Q: What does r²SCAN give for TaMoSe4 (P-6m2)?
A: The mean density of states in a window of roughly ±0.4 eV centred on E<sub>F</sub> is 0.341 states/eV per atom.

Q: What does SevenNet-0 (machine-learned potential) give for the point defect Te<sub>As</sub> (site 2 of 3) in Al<sub>2</sub>PAs (Pm) (1 out of 6)?
A: The substitution energy E<sub>sub</sub> is 0.43 eV.

Task: estimate the GGA-PBEsol result for SbPO<sub>4</sub> (P2<sub>1</sub>/m).
Answer: lattice constant a 4.731 Å, unit-cell parameter b 7.290 Å, unit-cell edge length c 4.732 Å, crystal density 4.415 g/cm³, average nearest-neighbor distance 1.652 Å and cell angle beta (conventional cell) 92.78 deg
Measurements on it find a = 5.103, b = 6.772, c = 4.744 Å (monoclinic layered, 300 K, powder XRD, on the paper's own axes) and a density of 4.45 g/cm³ (X-ray density).

Q: What does GGA-PBE give for Al<sub>2</sub>PSb(11-20) surface (R3m) (10.3 Å thick film)?
A: The ionisation energy is 4.81 eV.

Task: estimate the GGA-PBE result for the point defect V<sub>S</sub> (q = 0) (next to 1 Cd and 3 Mg) in MgCd<sub>2</sub>ZnS<sub>4</sub> (P3m1) (32-atom supercell, elemental reference states) (remark: doubtful: it includes the strain energy of another functional's geometry).
Answer: ΔE<sub>f</sub> 3.28 eV

Task: estimate the GGA-PBE result for FeNi<sub>6</sub> (C2/m).
Answer: mean density of states in a window of roughly ±0.2 eV centred on E<sub>F</sub> 1.280 states/eV per atom, spin polarisation of the electronic states near the Fermi level -73.42 % and maximum atom-resolved spin moment 2.717 Bohr magnetons

Q: What does PBE+D3(BJ) give for Hf2ZrSe3Te3 (Cm)?
A: The mean density of states in a window of roughly ±0.2 eV centred on E<sub>F</sub> is 0.216 states/eV per atom.

Q: What does GGA-PBEsol give for PdHfO<sub>3</sub>(11-20) surface (R-3) (11.0 Å thick film) (remark: doubtful: the cells may differ in a second way, such as a distortion that only some of them made, so their differences needn't come from the stated change)?
A: The ionisation energy is 5.86 eV.

Task: estimate the HSE result for a freestanding sheet of CoIrCl<sub>6</sub> (C2) (number of layers: 1).
Answer: EA 4.84 eV

Q: What does vdW-DF give for a freestanding sheet of WMoO<sub>6</sub> (Pm) (2-layer) (remark: doubtful)?
A: The EA is 6.94 eV.

Q: What does GGA-PBE give for Si2P2O (Cmc21)?
A: The lattice constant a is 10.11 Å, the unit-cell parameter b is 6.367 Å and the unit-cell edge length c is 5.912 Å.

Q: What does GGA-PBEsol give for ZnCdTe<sub>2</sub>(110) surface (I-42d) (6.7 Å thick film)?
A: The calculated minimum direct band gap is 1.648 eV.

Task: estimate the HSEsol result for the point defect Al<sub>Cu</sub> (q = 0) in 2H-CuAlO<sub>2</sub> (P6<sub>3</sub>/mmc) (-2.4% biaxial strain in the (0001) plane, 32-atom supercell) (remark: doubtful: the step to a band edge, which was taken from another method's bands, may not hold here).
Answer: calculated E<sub>LUMO</sub> − E<sub>HOMO</sub> 0.074 eV

Q: What does GGA-PBE give for tetragonal NaTaO3 (P4/mbm) (remark: doubtful: it includes the strain energy of another functional's geometry)?
A: The enthalpy of formation is -2.62 eV per atom.
Experiment gives NaTaO3 (orthorhombic perovskite, Pnma) a formation enthalpy of -1378 kJ/mol (powder, 298 K, oxide melt solution calorimetry with thermochemical cycle).

Q: What does GGA-PBEsol give for Al substituting for Cd (next to 1 S and 3 Se) in Cd4S2SeTe (R3m) (6.25% Al)?
A: The lattice constant a is 4.281 Å, the unit-cell edge length c is 41.96 Å, the average distance from the dopant site to its 4 nearest neighbors is 2.416 Å and the relative variation of the volume per atom is -0.342 %.

Q: What does GGA-PBEsol give for ZnIn<sub>2</sub>Se<sub>4</sub> (I-4) (with -1% equibiaxial strain applied parallel to (001))?
A: The lattice constant a is 5.619 Å and the unit-cell edge length c is 11.62 Å.
Experiment gives unstrained ZnIn2Se4 (defect chalcopyrite, I-4) a = 5.711, c = 11.42 Å (298 K).

Task: estimate the GGA-PBE result for the point defect B<sub>Si</sub> in SiO<sub>2</sub> (P6<sub>3</sub>22) (1 out of 12).
Answer: total magnetization of the cell 1.002 Bohr magnetons and maximum atom-resolved spin moment 0.194 Bohr magnetons

Q: What does GGA-PBEsol give for a neutral Ge vacancy (next to 4 Ge) in Ge3Si (P-4m2) (32-atom cell)?
A: The mean radial shift ⟨Δr⟩ of the defect's first neighbours (negative if inward) is -0.346 Å and the maximum host-atom displacement is 0.436 Å.

Q: What does GGA-PBEsol give for the (101) surface of β-Cu2HgI4 (I-42m) (5.4 Å film)?
A: The surface energy σ is 0.13 J/m².

Q: What does PET-OMat-S (machine-learned potential) give for SnSi<sub>3</sub>C<sub>4</sub>(11-20) surface (P3m1) (6.4 Å thick film)?
A: The surface energy σ is 1.94 J/m².

Task: estimate the HSE06@PBE result for rutile SnO<sub>2</sub>.
Answer: calculated minimum direct band gap 2.473 eV
Measurements on SnO2 (P42/mnm) find a band gap of 3.7 eV (rutile, 0 K).

Task: estimate the SevenNet-0 (machine-learned potential) result for SrCaMg<sub>2</sub>O<sub>8</sub> (P-1).
Answer: S-wave velocity of the polycrystalline material 3.051 km/s and Debye temperature derived from elastic moduli 446.2 K

Task: estimate the r²SCAN result for ZrSi2-type HfSi<sub>2</sub>(110) surface (7.1 Å thick film) (remark: doubtful: it includes the strain energy of another functional's geometry).
Answer: surface energy σ 1.98 J/m²

Q: What does optB88-vdW give for a two-dimensional (2D) nanosheet of monoclinic PdTiMoS6 (Cm, No. 8) (1L nanosheet)?
A: The mean density of states in a window of roughly ±0.2 eV centred on E<sub>F</sub> is 0.231 states/eV per atom.